Calculated properties

orthorhombic ZnCaSrS₃ (No. 63) was studied in PET-MAD-S 1.6 (machine-learned potential) (remark: without LO-TO splitting), where its highest phonon wavenumber at q = 0 (without LO–TO splitting) equals 322 cm^-1.

Within EAM (force field), cubic W₃Ag (No. 225) (with the lattice vectors of FeW₃) (remark: without LO-TO splitting) is found to have a highest phonon wavenumber at q = 0 (without LO–TO splitting) of 234 cm^-1.

monoclinic Cu₂N₂C₂SO (No. 6) was studied in rev-vdW-DF2 (remark: without LO-TO splitting), where its highest phonon wavenumber at q = 0 (without LO–TO splitting) equals 2200 cm^-1.

monoclinic Ga₃Ir₇ (No. 12) was studied in MACE-MPA-0 (machine-learned potential) (remark: without LO-TO splitting), where its highest phonon wavenumber at q = 0 (without LO–TO splitting) equals 264 cm^-1.

Within MACE-MPA-0 (machine-learned potential), KBa2BiO5 (Immm) (remark: without LO-TO splitting) is found to have a highest phonon wavenumber at q = 0 (without LO–TO splitting) of 545 cm^-1.

HfTaW2Ge2 (P4mm) was studied in PET-OMAD-S (machine-learned potential) (remark: without LO-TO splitting), where its highest phonon wavenumber at q = 0 (without LO–TO splitting) equals 249 cm^-1.

Within DFT (r2SCAN), rhombohedral ZnCo₃Ti₂ (No. 166) (remark: without LO-TO splitting) is found to have a highest phonon wavenumber at q = 0 (without LO–TO splitting) of 417 cm^-1.

Within DFT-PBEsol, orthorhombic PdCoSi₂ (No. 26) (remark: without LO-TO splitting) is found to have a highest phonon wavenumber at q = 0 (without LO–TO splitting) of 438 cm^-1.

Within hybrid DFT (HSE06), tetragonal ULi₄O₅ (No. 87) (+0.75% (001) biaxial strain) (remark: without LO-TO splitting) is found to have a highest phonon wavenumber at q = 0 (without LO–TO splitting) of 748 cm^-1.

orthorhombic Al₂NiIrCo₄ (No. 65) was studied in MACE-MPA-0 (machine-learned potential) (remark: without LO-TO splitting), where its highest phonon wavenumber at q = 0 (without LO–TO splitting) equals 317 cm^-1.

Pd2Ni3In3 (P-62m) was studied in MACE-MPA-0 (machine-learned potential) (remark: without LO-TO splitting), where its highest phonon wavenumber at q = 0 (without LO–TO splitting) equals 206 cm^-1.

tetragonal Zn₇STe₆ (No. 119) was studied in Stillinger-Weber (force field) (remark: without LO-TO splitting), where its highest phonon wavenumber at q = 0 (without LO–TO splitting) equals 402 cm^-1.

Within PET-OMat-S (machine-learned potential), tetragonal BiLiCa (No. 129) (remark: without LO-TO splitting) is found to have a highest phonon wavenumber at q = 0 (without LO–TO splitting) of 346 cm^-1.

Within DFT-PBEsol, cubic AgRh₂Ge (No. 225) (remark: without LO-TO splitting) is found to have a highest phonon wavenumber at q = 0 (without LO–TO splitting) of 224 cm^-1.

Within EAM (force field), orthorhombic Al₄CuAg₃ (No. 47) (remark: without LO-TO splitting) is found to have a highest phonon wavenumber at q = 0 (without LO–TO splitting) of 273 cm^-1.

Within SevenNet-l3i5 (machine-learned potential), monoclinic Ni₄Fe₃Ta₂ (No. 12) (remark: without LO-TO splitting) is found to have a highest phonon wavenumber at q = 0 (without LO–TO splitting) of 229 cm^-1.

Within HSE06+D3(BJ), rhombohedral CH₆F₆N₃As (No. 166) (at a pressure of 3 GPa) (remark: without LO-TO splitting) is found to have a highest phonon wavenumber at q = 0 (without LO–TO splitting) of 3750 cm^-1.

Within MACE-MPA-0 (machine-learned potential), tetragonal NiPt₂Ta (No. 139) (remark: without LO-TO splitting) is found to have a highest phonon wavenumber at q = 0 (without LO–TO splitting) of 209 cm^-1.

Within rVV10, tetragonal Ga₃Co₄Mg (No. 123) (remark: without LO-TO splitting) is found to have a highest phonon wavenumber at q = 0 (without LO–TO splitting) of 340 cm^-1.

CaCd2S3 (C2/m) was studied in hybrid DFT (HSE06) (remark: without LO-TO splitting), where its highest phonon wavenumber at q = 0 (without LO–TO splitting) equals 280 cm^-1.

Experimentally, unstrained ZrB12 (Fm-3m) has a highest zone-centre phonon of 1090 cm⁻¹ (single crystal, polarised Raman scattering). cubic ZrB₁₂ (No. 225) (-1.2% (111) biaxial strain) was studied in CHGNet 0.3.0 (machine-learned potential) (remark: without LO-TO splitting), where its highest phonon wavenumber at q = 0 (without LO–TO splitting) equals 983 cm^-1.

Within GFN1-xTB (tight binding), orthorhombic ordered InP₀.₂As₀.₈ (No. 44) (remark: without LO-TO splitting) is found to have a highest phonon wavenumber at q = 0 (without LO–TO splitting) of 331 cm^-1.

rhombohedral Zn₃CdMg₃O₇ (No. 160) was studied in MACE-MPA-0 (machine-learned potential) (remark: without LO-TO splitting), where its highest phonon wavenumber at q = 0 (without LO–TO splitting) equals 567 cm^-1.

cubic Hg₃BeS₄ (No. 215) was studied in DFT-PBEsol (remark: without LO-TO splitting), where its highest phonon wavenumber at q = 0 (without LO–TO splitting) equals 480 cm^-1.